Calculated properties

crystal & symmetry & system & theory & remark & magnetization M [μB per atom] & measured \\
\hline
Li2FeO3 & Cmc21 & +2% biaxial strain in the (100) plane, other dimensions held & DFT (r2SCAN) & - & 0.0 & - \\
CoAgCu$_2$ & Pmm2 & uniaxial strain ε = -1.6% along [001] & DFT (PBEsol) & - & 0.4 & - \\
HfTiV$_2$O$_8$ & Cmm2 & - & AM05 & - & 0.2 & - \\
MnTaS4 & P-6m2 & at 0.5 GPa & rev-vdW-DF2 & - & 0.2 & - \\
Sr$_3$CoTa$_2$O$_9$ & C2 & - & PBE+U & - & 0.2 & - \\
O3-sodium ferrite & - & - & optB86b-vdW & not the ground state & 1.2 & saturation moment per atom = 1.25 μB (in a saturating field, pulsed-field magnetization to 25 T) \\
Be$_8$FeSi$_4$ & C2/m & - & DFT (PBE) & - & 0.0 & - \\
NiTiF$_6$ & Fm$\bar{3}$m & - & WC & - & 0.2 & - \\
calcium ruthenium trioxide & Imma & - & HSEsol & - & 0.4 & - \\
TiVO$_4$ & I$\bar{4}$m2 & under biaxial strain of -2% in the (110) plane & PBEsol+U & - & 0.2 & - \\
T-phase BFO & P4mm & - & DFT (LDA) & not the ground state & 1.0 & BiFeO3 (perovskite): saturation moment per atom = 0.01 μB (in a saturating field, 5 K, weak ferromagnetism of canted antiferromagnet, epitaxial film, SQUID magnetometry) \\
Hf$_3$V$_2$N$_5$ & R$\bar{3}$m & uniaxial strain ε = +3% along [0001] & DFT (PBE) & doubtful & 0.0 & - \\
Ta$_6$NbMn$_6$C$_8$ & P6/m & - & DFT (PBE) & - & 0.3 & - \\
LaYCr$_2$O$_6$ & R3 & uniaxial strain ε = -1% along [0001] & DFT (PBEsol) & - & 0.0 & - \\
Fe$_5$Pd$_4$Pt & P4/mmm & - & optB88-vdW & - & 1.6 & - \\
bcc Fe & Im-3m & - & DFT (PBE) & - & 2.2 & saturation moment per atom = 2.219 μB (bcc) \\
manganese selenophosphate & R$\bar{3}$ & at a pressure of 8 GPa & DFT (LDA) & - & 0.0 & - \\
Gd$_2$FeIn$_8$ & P4/mmm & - & PBE+U & - & 1.2 & - \\
La$_2$NiSnO$_6$ & P2$_1$/c & moments aligned ferromagnetically & PBEsol+U & - & 0.2 & - \\
CoCrO4 & - & sheet & DFT (PBEsol) & doubtful & 0.2 & - \\
Rb$_2$Mn$_5$As$_4$ & Cmcm & - & DFT (PBE) & - & 0.0 & - \\
FeCo$_2$F$_9$ & P1 & - & PBE+U & - & 0.0 & - \\
LiFeSe2O8 & C2/m & - & DFT (r2SCAN) & - & 0.4 & - \\
TlCrTe$_2$ & P4/mmm & - & DFT (PBE) & - & 1.0 & - \\
CaSrRu2O6 & Imm2 & - & DFT (PBEsol) & - & 0.3 & - \\
TaNbCo$_4$ & P$\bar{3}$m1 & - & DFT (PBE) & - & 0.3 & - \\
ReNiAs & F$\bar{4}$3m & using the ReNiSb cell parameters & rSCAN & - & 1.2 & - \\
MnCoSn & P6$_3$/mmc & - & DFT (LDA) & - & 1.1 & saturation moment per atom = 0.7 μB (Ni2In type) \\
Zr3Co2Si7 & Cmmm & - & DFT (PBE) & - & 0.0 & - \\
Fe$_2$CoPt & Cmcm & under +4.5% shear between [010] and [100] & DFT (r2SCAN) & - & 2.0 & - \\
TiV$_4$Si$_3$ & I4/mcm & - & DFT (PBE) & - & 0.0 & - \\
ThFe$_2$ & Fd$\bar{3}$m & at a pressure of 9 GPa & DFT (r2SCAN) & - & 1.2 & - \\